1. tetragonal MnO2 (No. 84): HSE06 computed E_g^dir 3.26 eV; vs expt.: MnO2 (P42/mnm): band gap = 0.26 eV (powder)